BiNi$_2$O$_4$ (#227); r2SCAN meta-GGA; formation energy -1.1 eV per atom
In2F3 (C2/m); r2SCAN meta-GGA; formation energy -2.2 eV per atom
fresnoite-type Cs$_2$V$_3$O$_8$; r²SCAN+U; formation energy -2.5 eV per atom
LiCl·H$_2$O (#63); r2SCAN meta-GGA; formation energy -1.5 eV per atom; vs measured: formation enthalpy -712.5 kJ/mol for LiH2ClO (powder, 298.15 K, National Bureau of Standards evaluation of thermochemical measurements)